DFT results

## M'-fergusonite HoTaO4, at T = 300 K
r²SCAN results
lattice thermal conductivity: 6.8 W/m·K
lattice thermal conductivity without isotope scattering: 6.8 W/m·K
lattice contribution to the thermal conductivity with 100 nm grains: 4.7 W/m·K
lattice thermal diffusivity: 2.6 mm²/s
heat capacity at constant volume (Cv): 2.60 MJ/(m³ K)
heat-capacity-weighted phonon–phonon linewidth in per cent of frequency: 1.9
observed: HoTaO4 (C2/c): thermal conductivity = 3.7 W/(m K) (corrected for a porosity of 5.5%, at 25 °C, by laser flash, on a polycrystal)

## ordered Mg0.75Cd0.25O in Pmn21, No. 31, at T = 300 K
r²SCAN results
lattice thermal conductivity: 21 W/m·K
lattice thermal conductivity without isotope scattering: 22 W/m·K
lattice contribution to the thermal conductivity with 100 nm grains: 9.3 W/m·K
lattice thermal diffusivity: 8.7 mm²/s
heat capacity at constant volume (Cv): 2.45 MJ/(m³ K)
heat-capacity-weighted phonon–phonon linewidth in per cent of frequency: 0.73

## Cu2Si2As3P in C2, No. 5, at T = 300 K
r²SCAN results
remark: metallic, and in good metals electrons carry most of the heat; the lattice part leaves out scattering by electrons, so may be too high
lattice thermal conductivity along the a axis: 11 W/m·K
lattice thermal conductivity along the b axis: 11 W/m·K
lattice thermal conductivity along the c axis: 8.2 W/m·K

## Sr2InTaO6 in P21/c, at 300 K
r²SCAN results
lattice thermal conductivity along the a axis: 4.0 W/m·K
lattice thermal conductivity along the b axis: 3.9 W/m·K
lattice thermal conductivity along the c axis: 4.2 W/m·K